First-principles data

When the Sr-Zn-Al compound SrZn$_{2}$Al$_{2}$ in #139 is calculated with r²SCAN, the bulk resistivity at room temperature is 10.5 μΩ cm.
When TbAs in Fm-3m is calculated with PBEsol, the bulk resistivity at room temperature is 20.4 μΩ cm.
We ran r²SCAN on CaTi$_{2}$N$_{3}$ (calcium titanium nitride) in #71 and found that its bulk resistivity at room temperature is 48.4 μΩ cm.
We ran PBEsol on LiLaSb$_{2}$ (lithium lanthanum antimonide) in #129 and found that its bulk resistivity at room temperature is 29.9 μΩ cm.
We ran r²SCAN on Y4SiAs3 in Pm-3m and found that its bulk resistivity at room temperature is 22.7 μΩ cm.
When the Li-Sc-Ru-Al compound LiSc$_{4}$Ru$_{2}$Al in #123 is calculated with r²SCAN, the bulk resistivity at room temperature is 18.0 μΩ cm.
When the Na-Li-Au compound NaLiAu$_{4}$ in #216 is calculated with PBEsol, the bulk resistivity at room temperature is 11.2 μΩ cm.
We ran PBEsol on NiCuAl$_{2}$Si$_{2}$ (nickel copper aluminum silicide) in #115 and found that its bulk resistivity at room temperature is 5.5 μΩ cm.
We ran PBEsol on the Li-Tl compound LiTl in #221 and found that its bulk resistivity at room temperature is 10.5 μΩ cm.
When Th$_{3}$Be$_{2}$Ge$_{3}$H in #189 is calculated with r²SCAN, the bulk resistivity at room temperature is 67.8 μΩ cm.
When LaCo$_{2}$NiB$_{2}$ (lanthanum cobalt nickel boride) in #65 is calculated with PBEsol, the bulk resistivity at room temperature is 16.1 μΩ cm.
When MgPd2Be in P4/mmm is calculated with r²SCAN, the bulk resistivity at room temperature is 5.3 μΩ cm.
Measurements on ReO3 (Pm-3m) find a resistivity of 9.2 μΩ cm (295 K). We ran r²SCAN on cubic rhenium trioxide and found that its bulk resistivity at room temperature is 6.0 μΩ cm.
As measured, LuH2 (Fm-3m) has a resistivity of 9.3 μΩ cm (cubic fluorite, 295 K, four-probe resistivity). When fluorite-type lutetium dihydride in #225 is calculated with PBEsol, the bulk resistivity at room temperature is 11.6 μΩ cm.
When L21-Ni$_{2}$TiAl is calculated with PBEsol, the bulk resistivity at room temperature is 42.1 μΩ cm.
When the Y-Mg-Al compound YMgAl in #189 is calculated with r²SCAN, the bulk resistivity at room temperature is 35.7 μΩ cm.
We ran r²SCAN on LaPd2Pt in P4/mmm and found that its bulk resistivity at room temperature is 8.8 μΩ cm.
When the Ni-Ga-Al compound Ni$_{2}$GaAl in #225 is calculated with PBEsol, the bulk resistivity at room temperature is 7.6 μΩ cm.
We ran r²SCAN on Sc$_{2}$GeTe in #166 and found that its bulk resistivity at room temperature is 24.3 μΩ cm.
When the Zr-Cu-Be compound ZrCu$_{2}$Be$_{3}$ in #191 is calculated with PBEsol, the bulk resistivity at room temperature is 16.9 μΩ cm.
When La$_{2}$Mg$_{2}$BeSi$_{3}$ (lanthanum magnesium beryllium silicide) in #38 is calculated with r²SCAN, the bulk resistivity at room temperature is 33.9 μΩ cm.
When ZrRu3C in Pm-3m is calculated with PBEsol, the bulk resistivity at room temperature is 10.2 μΩ cm.
When ThNi$_{2}$Si$_{2}$ (thorium nickel silicide) in #139 is calculated with PBEsol, the bulk resistivity at room temperature is 17.2 μΩ cm.
We ran PBEsol on the Pt-Ga compound PtGa in #62 and found that its bulk resistivity at room temperature is 11.9 μΩ cm.
When B2 nickel beryllide is calculated with PBEsol, the bulk resistivity at room temperature is 6.5 μΩ cm.
When ScMg$_{2}$NbC (scandium magnesium niobium carbide) in #156 is calculated with PBEsol, the bulk resistivity at room temperature is 22.8 μΩ cm.
When ZrNiZn2 in F-43m is calculated with r²SCAN, the bulk resistivity at room temperature is 52.4 μΩ cm.
We ran PBEsol on BaCoIrGe$_{2}$ (barium cobalt iridium germanide) in #119 and found that its bulk resistivity at room temperature is 24.0 μΩ cm.